Simulation summary

Within PBEsol+U, layered perovskite strontium orthotitanate (+4.5% strain applied along the [110] axis) (remark: doubtful) is found to have a directionally averaged hole effective mass (harmonic mean) of 1.552 m₀. Within r2SCAN+D3(BJ), PtS4Zr (#10) (+2% (100) biaxial strain, out-of-plane dimension fixed) is found to have a directionally averaged hole effective mass (harmonic mean) of 0.729 m₀, an energy difference ΔE with respect to the unstrained lattice of 7.835 meV per atom and an average in-plane normal stress (+ tensile, − compressive) of 3.040 GPa. strontium orthovanadate (#5) ((001) biaxial strain, ε = -0.8%) was studied in SOGGA11 (remark: doubtful), where its directionally averaged hole effective mass (harmonic mean) equals 2.851 m₀. Within LDA, Au2BaHfSe4 (#23) is found to have a directionally averaged hole effective mass (harmonic mean) of 0.473 m₀. Within r2SCAN-L, C6H16I2N2Pd (#15) (at 3 gigapascals) (remark: doubtful) is found to have a directionally averaged hole effective mass (harmonic mean) of 1.845 m₀. Within SCAN+rVV10, magnesium tetraboride (#62) (+2.4% (100) biaxial strain, out-of-plane dimension fixed) is found to have a directionally averaged hole effective mass (harmonic mean) of 0.307 m₀. Within PBEsol, Ga2AlB2N5 (R3m) is found to have a directionally averaged hole effective mass (harmonic mean) of 0.705 m₀. Within PBEsol, BaILaO6 (#149) (at the lattice parameters of BaLuO6I) is found to have a directionally averaged hole effective mass (harmonic mean) of 1.397 m₀. Within r2SCAN+D3(BJ), molybdenum diselenide (#187) (at 4 gigapascals) is found to have a directionally averaged hole effective mass (harmonic mean) of 0.875 m₀. When MoSe2 (P63/mmc) is measured, the hole mass is 0.6 m_e (monolayer, 80 K, micro-ARPES). Mg4HgPbSe4Te2 (Cm) (-1.5% biaxial strain in the (010) plane) was studied in r2SCAN, where its directionally averaged hole effective mass (harmonic mean) equals 1.307 m₀, its energy difference ΔE with respect to the unstrained lattice equals 1.808 meV per atom and its average in-plane normal stress (+ tensile, − compressive) equals -0.602 GPa. MgCdZn2Te4 (Amm2) was studied in PBEsol, where its directionally averaged hole effective mass (harmonic mean) equals 0.216 m₀. Within revTPSS, GeIn2Te4 (I-4) is found to have a directionally averaged hole effective mass (harmonic mean) of 0.574 m₀. Ga7AlSe8 (P3m1) was studied in r2SCAN+D3(BJ), where its directionally averaged hole effective mass (harmonic mean) equals 0.372 m₀, its VRH shear modulus G equals 19.52 GPa, its Young's modulus E in the Hill approximation equals 48.48 GPa, its elastic tensor component C11 equals 103.5 GPa and its elastic tensor component C12 equals 27.11 GPa. Within r2SCAN, CdSiO3 (P21/c) (+1% uniaxial strain along [010]) (remark: doubtful) is found to have a directionally averaged hole effective mass (harmonic mean) of 3.272 m₀. Mg3STe2 (#44) was studied in r2SCAN, where its directionally averaged hole effective mass (harmonic mean) equals 0.702 m₀. O7Sb2Zn2 (#12) (+2.4% strain applied along the [001] axis) was studied in PBEsol, where its directionally averaged hole effective mass (harmonic mean) equals 2.827 m₀, its energy difference ΔE with respect to the unstrained lattice equals 0.657 meV per atom and its uniaxial normal stress (compression negative) equals 0.756 GPa.